Formula & Symmetry & Case & experimental value & Method & Remark & Result \\
\hline
AlBN$_2$ (11$\bar{2}$0) & R3m, #160 & slab thickness = 14.2 Å & - & GGA-PBE & doubtful: the cells may differ in a second way, such as a distortion that only some of them made, so their differences needn't come from the stated change & ionization energy 4.76 eV \\
zinc-blende CdTe & F-43m & - & shear modulus = 13.9 GPa (polycrystal), Young's modulus = 37 GPa (zincblende), C11 = 53.5 GPa (300 K), C12 = 37.4 GPa (single crystal, 300 K), C44 = 20.4 GPa (cubic), Poisson's ratio = 0.41 (zincblende) & CHGNet 0.3.0+D3(BJ) (machine-learned potential) & - & shear modulus (Hill average) 1.83 GPa; Young's modulus (Hill average) 5.38 GPa; elastic constant C11 33.06 GPa; elastic constant C12 31.27 GPa; elastic constant C44 2.94 GPa; Poisson's ratio (Hill average) 0.472 \\
GaAlAs$_2$ (010) & Cm, #8 & slab thickness = 4.0 Å & - & HSE06@PBE & - & ionization energy 6.05 eV \\
Cs$_2$PtH$_3$F$_3$ (110) & Fmm2, #42 & slab thickness = 9.3 Å & - & HSE & - & calculated smallest direct gap 3.924 eV \\
HfZr$_2$TiO$_8$ & I$\bar{4}$, #82 & yttrium replacing zirconium (YZr) (4-fold site), 1 out of 8 & - & GGA-PBEsol & doubtful & net spin moment of the cell 0.160 μB; largest spin moment on one atom 0.007 μB \\
TiGeSi & Fdd2 & (100) surface, 3.7 Å film & - & GGA-PBE & - & mean distance to the nearest neighbour 2.507 Å; distance between the film's outermost nuclei 2.886 Å; shortest distance between two atoms 2.473 Å \\
berndtite (tin disulfide) & P$\bar{3}$m1, #164 & freestanding sheet, N = 3 layers & - & PBE+D3(BJ) & - & mean distance to the nearest neighbour 2.585 Å; height between the outermost atoms 14.61 Å; mean spacing of the layers 5.820 Å \\
hexagonal Gd2O3 & P-3m1 & (0001) surface, 17.5 Å film & - & GGA-PBEsol & - & mean distance to the nearest neighbour 2.300 Å; distance between the film's outermost nuclei 15.85 Å; shortest distance between two atoms 2.229 Å \\
zinc-blende aluminum antimonide (110) & - & slab thickness = 8.8 Å & - & r²SCAN & - & surface energy 0.65 J/m2 \\
HfZrN$_2$ & R$\bar{3}$m, #166 & molybdenum replacing zirconium (MoZr), 1 out of 7 & - & r²SCAN & - & density of states within about 0.4 eV of the Fermi level 0.322 states/eV per atom \\
LaAgW$_2$O$_8$ (silver lanthanum tungstate) & C2/m, #12 & - & - & GGA-PBE & doubtful: it includes the strain energy of another functional's geometry & energy of formation -2.24 eV/atom \\
TiSn2S3Se3 & R3 & sheet, 3 layers & - & LDA & doubtful & work function 6.30 eV \\
TiVO$_4$ (010) & Cmmm, #65 & slab thickness = 13.0 Å & - & RPBE & - & density of states within about 0.2 eV of the Fermi level 0.357 states/eV per atom; spin polarisation near the Fermi level 99.98 %; largest spin moment on one atom 1.073 μB \\
Li$_6$SbAs & R$\bar{3}$m, #166 & - & - & GGA-PBEsol & - & lattice constant a 4.455 Å; lattice constant c 21.80 Å; density 3.169 g/cm³; mean distance to the nearest neighbour 2.664 Å; shortest distance between two atoms 2.603 Å \\
MgZnCd$_3$O$_5$ & Cm, #8 & - & - & r²SCAN+D4 & - & calculated band gap 0.69 eV \\
hcp Y & P63/mmc & (10-11) surface, 10.9 Å film & - & GGA-PBE & - & density of states within about 0.2 eV of the Fermi level 2.133 states/eV per atom \\